Simulation summary

When monoclinic Y7Te8I5 (space group Cm) is calculated with r2SCAN+D4, the mean atomic volume is 38.0 Å³ per atom. When tetragonal TaFeRa2O6 (space group P4/mmm) is calculated with r2SCAN+U, the crystal density is 8.93 g cm⁻³ and the E_compound − E_competing phases is 29 meV per atom. We ran r2SCAN on tetragonal K2VO8P2 (space group P4bm) and found that its mean atomic volume is 14.3 Å³ per atom. As measured, it has a volume of 14.28 Å³/atom (diffraction). We ran r2SCAN+rVV10 on tetragonal CaRbCs2Cl5 (space group I4/mcm) and found that its formation energy from the elements is -2.40 eV/atom.